In experiments on bulk ScN (Fm-3m), the band gap is 0.9 eV. At the HSE06 hybrid DFT level, zincblende scandium(III) nitride (110) (10.3 Å thin film) shows a calculated bandgap energy of 2.40 eV.
At the DFT (PBEsol) level, a thin (11$\bar{2}$0)-oriented layer of sodium bismuth disulfide (t$_{film}$ ≈ 8 Å, surface ∥ parent {110}_cubic) shows a calculated bandgap energy of 1.77 eV.
Experiment gives SnSe2 (P-3m1) a band gap of 1.02 eV. According to DFT-LDA, stannic selenide (Fdd2) has a calculated bandgap energy of 1.00 eV.
At the HSE06@PBE level, tetragonal silicon(IV) sulfide (110) (10.0 Å thin film) shows a calculated bandgap energy of 3.58 eV.
According to DFT (PBEsol), matlockite-type SrFI has a calculated bandgap energy of 4.16 eV.
At the DFT (PBEsol) level, the (010) surface of Au2S3 (Fdd2) (10.6 Å film) shows a calculated bandgap energy of 0.30 eV.
In the lab, bulk C (diamond, Fd-3m) shows a band gap of 5.5 eV (298 K). According to HSE06@PBE, a (110) slab of cubic diamond (carbon) (slab thickness 6.3 Å, H-passivated) has a calculated bandgap energy of 3.01 eV.
At the HSE06@PBE level, double perovskite calcium magnesium tungstate shows a calculated bandgap energy of 5.20 eV.
According to PW91, Rb$_2$SBr$_3$I$_3$ (R3m) has a calculated bandgap energy of 0.67 eV.
In the lab, GaSe (R3m) shows a band gap of 3.5 eV (film, doped, 1 layer, 77 K, Scanning tunnelling spectroscopy). At the DFT-LDA level, a 2D slab of γ-gallium monoselenide (number of layers: 2) shows a calculated bandgap energy of 1.28 eV.
According to HSE03, the (11-20) surface of C2Si (P3m1) (8.8 Å film) has a calculated bandgap energy of 0.34 eV.
At the DFT (PBE) level, alpha-lithium metaaluminate (11$\bar{2}$0) (R$\bar{3}$m) (7.0 Å thin film) shows a calculated bandgap energy of 3.28 eV.
According to HSE06@PBE, a 2D slab of Hf$_3$S$_5$Te (R3) (number of layers: 2) has a calculated bandgap energy of 1.48 eV.
In experiments on Si0.5Ge0.5 (alloy, amorphous), the optical gap is 1.43 eV (film, hydrogenated a-Si,Ge:H, about 50 at.% Ge, magnetron sputtered, Tauc plot). At the PBEsol0 level, SiGe (11$\bar{2}$0) (P$\bar{6}$m2) (slab thickness 9.8 Å, H-passivated) shows a calculated bandgap energy of 2.50 eV.
Experimentally, WSeS (P3m1) has an optical gap of 1.9 eV (film, 1 layer, 0 K, photoluminescence). According to DFT (PBE), a 2D slab of tungsten sulfide selenide (C2/m) (number of layers: 3) has a calculated bandgap energy of 1.07 eV.
At the DFT-LDA level, GeSc$_2$SeTe$_3$ (100) (Imm2) (8.7 Å thin film) shows a calculated bandgap energy of 0.52 eV.